When cubic Ta3In (Pm-3n) is calculated with PET-OMat-S (machine-learned potential), the atomic volume is 18.8 Å3/atom.
When monoclinic YAgSe2 (C2/m) ((010) biaxial strain, ε = -0.5%) is calculated with PBEsol, the atomic volume is 24.6 Å3/atom.
When SiBr4 (P21/c) is measured, the volume is 33.91 Å³/atom (147 K, diffraction). When tetragonal SiBr4 (I-42m) is calculated with LDA, the atomic volume is 30.3 Å3/atom.
We ran PBEsol on monoclinic Hf2Pt2ZnHg (C2/m) ((001) biaxial strain, ε = +0.8%) and found that its atomic volume is 17.7 Å3/atom.
We ran vdW-DF on tetragonal BaMg2AgIn (I4mm) and found that its atomic volume is 30.1 Å3/atom.
We ran LDA on PdIn (P6/mmm) and found that its atomic volume is 19.3 Å3/atom.
When AgB (P-3m1) is calculated with SevenNet-l3i5 (machine-learned potential), the atomic volume is 12.6 Å3/atom.
When orthorhombic InGa2P3 (Cmc2_1) is calculated with PBEsol, the atomic volume is 21.7 Å3/atom.
When LiRuF6 (R-3) is calculated with PBEsol, the atomic volume is 13.3 Å3/atom.
We ran HISS on ZrTaRh2 (P4/mmm) and found that its atomic volume is 16.8 Å3/atom.
When tetragonal BaCoCuP2 (I-4m2) is calculated with vdW-DF2, the atomic volume is 20.6 Å3/atom.
When tetragonal K2SrSiO4 (I-42m) is calculated with AM05, the atomic volume is 16.7 Å3/atom.
We ran vdW-DF2 on orthorhombic HgBe3STe3 (Amm2) and found that its atomic volume is 25.4 Å3/atom.
When orthorhombic MgRuGa (Pmmm) ((100) biaxial strain, ε = +2.4%) is calculated with SG4, the atomic volume is 18.4 Å3/atom.
As measured, TaIrSi (Pnma) has a volume of 14.64 Å³/atom (diffraction). When cubic TaIrSi (F-43m) is calculated with r2SCAN, the atomic volume is 17.3 Å3/atom.
In the lab, MgSiO3 (R-3) shows a volume of 8.75 Å³/atom (diffraction). When ilmenite-type MgSiO3 is calculated with r2SCAN, the atomic volume is 8.7 Å3/atom.